Calculated properties

With r2SCAN meta-GGA, we obtain for monoclinic Li3PTe2Se2 (Pc) a longitudinal sound velocity v_l (polycrystalline) of 3.119 km s⁻¹, an isotropic aggregate V_S of 1.553 km s⁻¹ and a Debye temperature (elastic) of 174.0 K.
With DFT (PBEsol), we obtain for Cs2PaF7 (C2/c) a unit-cell parameter a of 14.39 Å, a lattice parameter b of 7.254 Å and a c-axis lattice parameter of 8.295 Å. In experiments on Cs2PaF7 (C2/c), a = 14.937, b = 7.27, c = 8.266 Å (X-ray diffraction, on the paper's own axes).
Calculations on Pb substituting for Au in purple plague (AuAl2) (Fm-3m) (1 in 16) with DFT (PBEsol) (remark: doubtful) yield an energy of substitution of 2.3 eV.
With DFT (PBEsol), we obtain for the (110) face of tetragonal ordered Ge0.25Si0.75 (I-42d) (15.5 Å film, hydrogen-capped) an electron affinity χ of 3.8 eV.
Calculations on ZnTe (P42/mnm) with r2SCAN+SOC (remark: doubtful: it includes the strain energy of another functional's geometry) yield a formation energy per atom of -0.5 eV atom⁻¹. As measured, ZnTe (cubic, F-43m) has a formation enthalpy of -120 kJ/mol.
With HSE06 hybrid DFT, we obtain for Sc substituting for Hf in HfTi5C3 (C2/m) (1 in 4) (remark: doubtful: it includes the strain energy of another functional's geometry) an energy of substitution of 0.5 eV.
Calculations on substitutional zinc on the palladium site (next to 12 Pd) in tetragonal CoPd3 (P4/mmm) (1 in 24) with DFT (PBEsol) yield a near-Fermi-level density of states (DOS, window half-width ≈ 0.4 eV) of 1.111 states/eV per atom, a spin polarisation in the vicinity of the Fermi level of -45.82 % and a maximum local spin moment of 2.055 Bohr magnetons.
With r2SCAN meta-GGA, we obtain for S substituting for Cl in Cs4HClBr2 (P2/m) (1 in 4) an energy of substitution of 3.3 eV.
Calculations on WC-type NbN (P-6m2) with PBEsol+DMFT yield a largest long-lived d-shell local moment in the paramagnetic state of 0.000 Bohr magnetons and a max. instantaneous d moment of 1.568 Bohr magnetons.
Calculations on a (100) slab of V5Mo2 (about 9 Å thick ({332} on the underlying cubic axes), with Ta for the outermost V) with r2SCAN meta-GGA yield a near-Fermi-level density of states (DOS, window half-width ≈ 0.2 eV) of 0.906 states/eV per atom.
Calculations on tetragonal Ba2Ca2Ag4Te3SF4 (I4mm) with HSE06 hybrid DFT yield a density ρ of 5.948 g/cm3, a mean NN distance of 2.623 Å, a unit-cell parameter a of 6.091 Å, a c-axis lattice parameter of 19.22 Å, an avg. distance from Te to its 4 NNs of 2.886 Å and an avg. distance from S to its 4 NNs of 2.678 Å.
Calculations on ZrTiB4 (P6/mmm) with r2SCAN+D3(BJ) yield a near-Fermi-level density of states (DOS, window half-width ≈ 0.2 eV) of 0.118 states/eV per atom.
With r2SCAN meta-GGA, we obtain for substitutional yttrium on the magnesium site in orthorhombic MgB4 (Pnma) (1 in 8) a unit-cell parameter a of 5.404 Å, a lattice parameter b of 4.388 Å, a c-axis lattice parameter of 7.598 Å, an average nearest-neighbor distance at the 5-coordinate dopant site of 2.562 Å and an atomic volume change ΔΩ/Ω_0 of 1.417 %.
Calculations on a neutral tin-on-sulfur antisite defect in trigonal TaSnSSe3 (P3m1) (24-atom cell, from the pure elements) with PET-OMat-S (machine-learned potential) (remark: doubtful: it includes the strain energy of another functional's geometry) yield an energy of formation of 2.1 eV.
Calculations on the (110) face of monoclinic Ba2Nb2O7 (C2/m) (18.6 Å film) with HISS+SOC yield an ionization potential (IP) of 7.8 eV.
With DFT-LDA, we obtain for monoclinic ordered Ge1.5Si3.5C (Cm) a near-Fermi-level density of states (DOS, window half-width ≈ 0.4 eV) of 0.067 states/eV per atom.